[PET-OMat-S (machine-learned potential)] As2Ga3Sb (C2221, No. 20): energy relative to the I-4m2 order = -6.223 meV/atom
[PBEsol] Ru2TiW (P4/mmm, No. 123): energy of formation = -0.26 eV/atom
[PET-MAD-S 1.6 (machine-learned potential)] LaYPt4Sn4 (P4mm): energy of formation = -0.90 eV/atom
[PBE] potassium yttrium tetrafluoride (KYF4) (R-3m, No. 166) (remark: without LO-TO splitting): top optical phonon = 434 cm-1
[PBE] SmNd2CoSi2 (Pnma): energy of formation = -0.60 eV/atom
[MACE-MPA-0 (machine-learned potential)] Co2Cu2Ru (I4/mmm, No. 139): volume = 12.0 Å³/atom
[r2SCAN] AgCu3Pt2 (Pm, No. 6): density of states within about 0.2 eV of the Fermi level = 0.339 states/eV per atom
[HSE06] Ge2O6SnTi (R3m, No. 160): computed band gap = 2.49 eV
[PBE] CsF5Pd2 (Imma, No. 74), biaxial ε∥ = +2.25%, (001) plane: volume = 18.8 Å³/atom; vs measured: unstrained CsF5Pd2 (Imma): volume 17.03 Å³/atom (diffraction)
[PBEsol] MoNbS4, freestanding sheet, in-plane uniaxial ε = +1%, ⊥ shortest lattice translation: transverse strain in the plane = -0.254 %
[r2SCAN+D3(BJ)] GaSeTeTl (P-3m1, No. 164): density of states within about 0.2 eV of the Fermi level = 0.052 states/eV per atom
[PBE] ordered PdGe0.5Si0.5 (Pmc21, No. 26): density of states within about 0.2 eV of the Fermi level = 0.254 states/eV per atom
[PBE0] Pb3S2Te (I4/mmm, No. 139): computed band gap = 0.67 eV
[PBE0] Ge2SbScTe5 (P3m1, No. 156): computed smallest direct gap = 1.268 eV
[PBEsol] N2OTi2 (Cmc21, No. 36), +0.5% uniaxial strain parallel to [100] (remark: doubtful): hole mass (harmonic mean over directions) = 1.980 m_e
[r2SCAN] SbSeTh (P4/nmm, No. 129) (remark: without LO-TO splitting): top optical phonon = 169 cm-1
[PBEsol] Al3As2Sb (Imm2, No. 44), [010] axis strained by +2%, remaining dimensions unchanged (remark: without LO-TO splitting): top optical phonon = 340 cm-1
[PBE+D3(BJ)] ordered W0.5Mo0.5O2 (Cm, No. 8), 4.5 GPa: longest distance from Mo to its first shell of neighbours = 2.051 Å, change in volume = -5.691 %
[TPSS] barium chloride (BaCl2) (P-3m1, No. 164) (remark: doubtful: it includes the strain energy of another functional's geometry): energy relative to the Pnma structure = 96.80 meV/atom
[r2SCAN] ordered BaZr0.5Ti0.5O3 (P4/mmm, No. 123): computed smallest direct gap = 2.710 eV
[PET-MAD-S 1.6 (machine-learned potential)] MoO6Te (Cmcm, No. 63): lowest optical phonon at the zone centre (negative if imaginary) = -218.1 cm⁻¹
[LDA] titanium nitride (TiN) (Fm-3m, No. 225), lattice parameters set to ZrN values: density of states within about 0.2 eV of the Fermi level = 0.570 states/eV per atom, mean Fermi velocity = 5.560 10⁵ m/s
[HSE06] zirconium dioxide (ZrO2), freestanding sheet: electron affinity = 2.56 eV
[PBE] Co9Si2Tb (I41/amd, No. 141): lattice constant a = 9.650 Å, lattice constant c = 6.270 Å
[LDA] ordered Hf0.5Zr0.5Se2 (P-4m2, No. 115) (remark: without LO-TO splitting): top optical phonon = 235 cm-1
[PET-OMAD-S+D3(BJ) (machine-learned potential)] ordered MoSSe0.75Te0.25 (P3m1, No. 156): elastic constant C44 = 26.27 GPa
[PBE+D4] Al4Sb3Bi (P-4m2): lowest optical phonon at the zone centre (negative if imaginary) = 43.79 cm⁻¹
[PBEsol] ordered Mn3Sn0.5Ge0.5C (P4/mmm, No. 123): computed band gap = 0.00 eV
[r2SCAN] AlAs2Ga2P (I-4m2, No. 119): hole mass (harmonic mean over directions) = 0.193 m_e
[PBE] AlGa2O6Sc (Cm, No. 8) (remark: doubtful): hole mass (harmonic mean over directions) = 3.203 m_e
[r2SCAN] fluorite-type LuH2 (Fm-3m): volume = 10.5 Å³/atom; vs measured: volume 10.62 Å³/atom (diffraction)
[MACE-MPA-0 (machine-learned potential)] O7Sc2Ti2 (C2/m, No. 12), +0.75% uniaxial strain parallel to [100]: volume = 13.5 Å³/atom